At the HSE06+D3 level, rhombohedral CaY$_{2}$Se$_{4}$ (space group No. 166) shows a volume per atom of 26 Å3/atom. At the DFT-r2SCAN level, orthorhombic TlCu$_{4}$Se$_{3}$ (space group No. 58) shows a volume per atom of 20 Å3/atom. At the DFT-r2SCAN level, Co2VAl (space group Fm-3m) shows a volume per atom of 12 Å3/atom. At the r2SCAN+rVV10 level, monoclinic KTlF$_{2}$ (space group No. 11) shows a volume per atom of 20 Å3/atom. At the r2SCAN+rVV10 level, cubic Au$_{2}$Al (space group No. 225) shows a volume per atom of 18 Å3/atom. According to DFT-r2SCAN, hexagonal TmPdIn (space group No. 189) has a volume per atom of 21 Å3/atom. At the DFT-r2SCAN level, orthorhombic LS2 (space group No. 60) shows a volume per atom of 11 Å3/atom. Measurements on it find a volume of 11.06 Å³/atom (diffraction). According to DFT-r2SCAN, trigonal Ca$_{2}$Mg$_{3}$ZnN$_{4}$ (space group No. 164) has a volume per atom of 13 Å3/atom. According to DFT-PBE, tetragonal LiMgHf$_{2}$Sn$_{2}$ (space group No. 115) has a volume per atom of 21 Å3/atom. According to DFT-r2SCAN, ZrNbSb (space group I4/mmm) has a volume per atom of 21 Å3/atom. According to DFT-r2SCAN, rhombohedral Ca$_{3}$Pb$_{2}$Bi$_{2}$O$_{12}$ (space group No. 148) has a volume per atom of 14 Å3/atom. At the DFT-r2SCAN level, cubic AgTe (space group No. 225) shows a volume per atom of 25 Å3/atom. Experiment gives AgTe (Pnma) a volume of 25.74 Å³/atom (diffraction).